DFT results

With rVV10, we obtain for rock-salt UAs a volume of 25 Å³ per atom. Experimentally, it has a volume of 23.96 Å³/atom (diffraction).
With MACE-MPA-0 (machine-learned potential), we obtain for hexagonal TbH3O3 a volume of 9 Å³ per atom. In the lab, TbH3O3 (P63/m) shows a volume of 8.86 Å³/atom (diffraction).
Calculations on MnFe3Co (Imm2, No. 44) with PET-OMat-S (machine-learned potential) yield a volume of 11 Å³ per atom.
With SevenNet-l3i5 (machine-learned potential), we obtain for Fe5CoNi4 (P4/m, No. 83) (remark: doubtful: it relaxed to a cell whose proportions differ from the given one's by over 8%) a volume of 11 Å³ per atom.